Computed values

| Formula | Symmetry | experimental value | Theory | Remark | Result |
|---|---|---|---|---|---|
| RaFeO₃ | P4/mbm | - | r²SCAN | - | largest atomic moment 2.96 μB; magnetisation 0.00 T; lead of parallel spins over the best other order -4 meV per magnetic atom |
| chromium diboride (CrB₂) | R3̄m | CrB2 (hexagonal C32 (AlB2-type), P6/mmm): ordered moment 0.5 μB (single crystal, for Cr, neutron scattering) | r²SCAN | the magnetic order is undecided | largest atomic moment 0.27 μB; magnetisation 0.00 T; size of the spin polarisation at Fermi level 0.00 %; lead of parallel spins over the best other order -1 meV per magnetic atom |
| VNiRh2 | R-3m | - | r²SCAN | the magnetic order is undecided | largest atomic moment 0.50 μB; magnetisation 0.11 T; size of the spin polarisation at Fermi level 11 % |
| La₅Ir₂ | C2/c | - | r²SCAN | the magnetic order is undecided | largest atomic moment 0.04 μB; magnetisation 0.02 T; size of the spin polarisation at Fermi level 6 %; lead of parallel spins over the best other order 3 meV per magnetic atom |
| Al2IrO6 | P321 | - | r²SCAN | - | largest atomic moment 1.06 μB; magnetisation 0.00 T; lead of parallel spins over the best other order -82 meV per magnetic atom |
| Sc₅Co | Cmcm | - | r²SCAN | - | largest atomic moment 1.14 μB; magnetisation 0.18 T; size of the spin polarisation at Fermi level 53 %; lead of parallel spins over the best other order 7 meV per magnetic atom |
| V3Ni | Pm-3n | - | r2SCAN+rVV10 | - | largest atomic moment 0.41 μB; magnetisation 0.00 T; size of the spin polarisation at Fermi level 0.00 %; lead of parallel spins over the best other order -6 meV per magnetic atom |
| Ca₂TiTaO₆ | P2₁/m | - | r²SCAN | - | largest atomic moment 0.49 μB; magnetisation 0.00 T; size of the spin polarisation at Fermi level 0.00 %; lead of parallel spins over the best other order -16 meV per magnetic atom |
| Co₃Ir₇ | C2/m | - | r²SCAN | - | largest atomic moment 1.97 μB; magnetisation 0.00 T; size of the spin polarisation at Fermi level 0.00 %; lead of parallel spins over the best other order -44.5 meV per magnetic atom |
| monoclinic VTe2 | C2/m | - | r2SCAN+rVV10 | the magnetic order is undecided | largest atomic moment 1.78 μB; magnetisation 0.22 T; size of the spin polarisation at Fermi level 48 %; lead of parallel spins over the best other order 3.4 meV per magnetic atom |
| Co₄Ga₃Sn | R3̄m | - | r²SCAN | the magnetic order is undecided | largest atomic moment 0.99 μB; magnetisation 0.00 T; size of the spin polarisation at Fermi level 0.00 %; lead of parallel spins over the best other order -4 meV per magnetic atom |
| Ce₅Ga₂Ge | I4/mcm | - | r²SCAN | the magnetic order is undecided | largest atomic moment 1.23 μB; magnetisation 0.39 T; size of the spin polarisation at Fermi level 43 %; lead of parallel spins over the best other order 1 meV per magnetic atom |